According to PBE, LaBiFe2O6 (R32) (spins ferromagnetic) has a magnetic moment per atom of 0.7 Bohr magnetons per atom.

At the r2SCAN level, FeNbSe4 (P-6m2) (-2.4% biaxial strain in the (0001) plane) shows a magnetic moment per atom of 0.3 Bohr magnetons per atom.

Experiment gives unstrained Fe0.5Pd0.5 (alloy, Fm-3m) a saturation moment per atom of 1.586 μB. At the r2SCAN level, PdFe (P4/mmm) (on the lattice of NiFe) shows a magnetic moment per atom of 1.6 Bohr magnetons per atom.

At the PBE level, Mn6In2CN (P4/mmm) (-1.5% biaxial strain in the (001) plane) shows a magnetic moment per atom of 0.8 Bohr magnetons per atom.

At the PBE level, RuRhCo8 (P3m1) shows a magnetic moment per atom of 1.3 Bohr magnetons per atom.

According to PBE, Nb6Fe6CuZn16 (Fm-3m) has a magnetic moment per atom of 0.5 Bohr magnetons per atom.

At the PBE+U level, Cu2NiCrF7 (Imma) shows a magnetic moment per atom of 0.1 Bohr magnetons per atom.

According to r²SCAN+rVV10, HfVO4 (Cmmm) (+0.8% uniaxial strain along [100]) has a magnetic moment per atom of 0.2 Bohr magnetons per atom.

At the PBE level, MnRu6Al (P4/mmm) shows a magnetic moment per atom of 0.1 Bohr magnetons per atom.

At the r2SCAN level, Mn3Co3Pt2 (P4mm) (remark: not the ground state) shows a magnetic moment per atom of 2.3 Bohr magnetons per atom.

At the revTPSS level, Ba2PbRuO6 (C2/m) shows a magnetic moment per atom of 0.2 Bohr magnetons per atom.

At the WC level, MnSe (I-4m2) shows a magnetic moment per atom of 0.0 Bohr magnetons per atom.

At the PBE level, BaPbRu2O6 (I-42m) shows a magnetic moment per atom of 0.4 Bohr magnetons per atom.

According to TPSS, Li8VO6 (R-3) has a magnetic moment per atom of 0.1 Bohr magnetons per atom.

According to r2SCAN, Ni3Zn3CrO8 (C2/m) has a magnetic moment per atom of 0.0 Bohr magnetons per atom.

At the r2SCAN level, an ultrathin sheet of Sn2VSe6 (+0.75% biaxial strain in its plane) shows a magnetic moment per atom of 0.1 Bohr magnetons per atom.

At the WC level, IrCoAl2 (P4/mmm) shows a magnetic moment per atom of 0.0 Bohr magnetons per atom.

At the r2SCAN level, PdRuSi (P-62m) shows a magnetic moment per atom of 0.2 Bohr magnetons per atom.

According to PBEsol, CrPt2CoO4 (P-1) (+2.4% biaxial strain in the (010) plane, other dimensions held) has a magnetic moment per atom of 0.0 Bohr magnetons per atom.

According to PBE, hexagonal FeTe (P63/mmc) has a magnetic moment per atom of 0.7 Bohr magnetons per atom.

At the PBEsol level, goethite (HFeO2) (Pnma) (spins ferromagnetic) shows a magnetic moment per atom of 1.1 Bohr magnetons per atom.

At the r2SCAN level, Sr3Ir2MnO9 (P63mc) shows a magnetic moment per atom of 0.0 Bohr magnetons per atom.

According to PBE, CoSe (Cmcm) has a magnetic moment per atom of 0.0 Bohr magnetons per atom.

At the LDA level, Zr3VO8 (Pm-3m) (at 2 GPa) shows a magnetic moment per atom of 0.1 Bohr magnetons per atom.